DFT results

According to DFT (LDA), CH2ClI (Pna21) ((001) plane strained biaxially by +1%) (remark: doubtful) has an average electron effective mass of 1.69 m₀.
According to DFT-HSE06, K2Zn3Cd5P2As4 (Fmm2) has a volumetric mass density of 5.069 g/cm3, a ⟨dNN⟩ of 2.730 angstrom, a cell length a of 8.638 angstrom, a unit-cell parameter b of 8.754 angstrom, a length of lattice vector c of 20.76 angstrom and an average of the 20 shortest interatomic distances from the K site of 3.996 angstrom.
According to WC, WPd2NiGe2 (P-4m2) (external pressure of 3 GPa) has a calculated VBM–CBM gap of 0.00 eV.
Experiment gives unstrained RuGa (Pm-3m) a volume of 13.64 Å³/atom (diffraction). At the PET-OMAD-S (machine-learned potential) level, B2 RuGa (Pm-3m) (-0.75% biaxial strain in the (001) plane) shows a volume per atom of 13.3 A^3/atom.
According to DFT-PBEsol, BaAg2MnSe4 (I222) has a calculated VBM–CBM gap of 0.00 eV.
According to DFT-HSE06, ScAgZn2 (Fm-3m) (remark: doubtful: it includes the strain energy of another functional's geometry) has a formation enthalpy of -0.26 eV atom⁻¹.
According to r²SCAN+SOC, PtNb2S4Se2 (C2/m) has a D(E) averaged from about 0.2 eV below to about 0.2 eV above EF of 0.171 states/eV per atom.
At the DFT-r2SCAN level, ScTlF6 (R-3) (cell parameters taken from InTlF6) shows an average electron effective mass of 0.89 m₀.
At the DFT-r2SCAN level, Sc4CdCu2Zn (R-3m) ((0001) plane strained biaxially by +1.5%) shows a strain perpendicular to the (0001) plane of -0.822 %.
At the MACE-MPA-0 (machine-learned potential) level, Ni2GeO4 (Fd-3m) (-1.5% uniaxial strain along [110]) shows a volume per atom of 10.3 A^3/atom.
According to DFT-PBEsol, KNaMnH6 (I-4m2) has a largest local magnetic moment (spin contribution) of 2.973 Bohr magnetons.
At the PET-OMAD-S (machine-learned potential) level, CsRbNaAs (P63mc) (external pressure of 1 GPa) shows a volume per atom of 34.6 A^3/atom.
According to PET-OMat-S (machine-learned potential), Zn3Al2S5Se (R3) has a bulk modulus of 47 GPa.
According to HSE06+D3, calcium astatide (P-3m1) has a cell length a of 4.589 angstrom, a length of lattice vector c of 7.374 angstrom, a volumetric mass density of 5.681 g/cm3 and a ⟨dNN⟩ of 3.234 angstrom.
At the MGGAC level, Mn4GaZn (Cmmm) shows a D(E) averaged from about 0.2 eV below to about 0.2 eV above EF of 0.988 states/eV per atom.
At the DFT-PBEsol level, SrAuSn2 (Cmcm) (uniaxial strain ε = +1% along [100]) shows a D(E) averaged from about 0.2 eV below to about 0.2 eV above EF of 0.348 states/eV per atom, an E_strain of 0.206 meV/atom and a σ (uniaxial, tension positive) of 0.411 GPa.
At the HSE06+D3(BJ) level, CrIrTe (Cmcm) (external pressure of 4 GPa) shows a volume per atom of 17.6 A^3/atom.
At the HLE17 level, NaSc2AsO6 (R3) shows an average electron effective mass of 1.39 m₀.
At the DFT-r2SCAN level, VIr (P4/mmm) (cell parameters taken from VCu) shows a D(E) averaged from about 0.2 eV below to about 0.2 eV above EF of 1.039 states/eV per atom, an average vF of 5.334 10⁵ m/s, a polycrystalline shear modulus in the Voigt-Reuss-Hill approximation of 145.4 GPa, a VRH-averaged elastic modulus E of 394.8 GPa, an elastic modulus C11 of 1004 GPa and an elastic modulus C12 of 211.5 GPa.
According to HLE16, Ba2Li4Sn2SeS5Te2 (Cm) has an average electron effective mass of 0.97 m₀.
According to DFT-HSE06, RuIrCu3Al5 (Cm) has a D(E) averaged from about 0.2 eV below to about 0.2 eV above EF of 0.243 states/eV per atom.
At the DFT-r2SCAN level, HfMnRhFe (F-43m) shows a volume per atom of 14.8 A^3/atom.
At the rigid-ion Morse (force field) level, Li2SiO3 (Cmc21) (+1.2% uniaxial strain along [010]) shows an E_strain of 0.449 meV/atom and a σ (uniaxial, tension positive) of 1.206 GPa.
At the PET-OMat-S (machine-learned potential) level, Ba3Au2Zn2P4 (P-3m1) shows a volume per atom of 25.0 A^3/atom.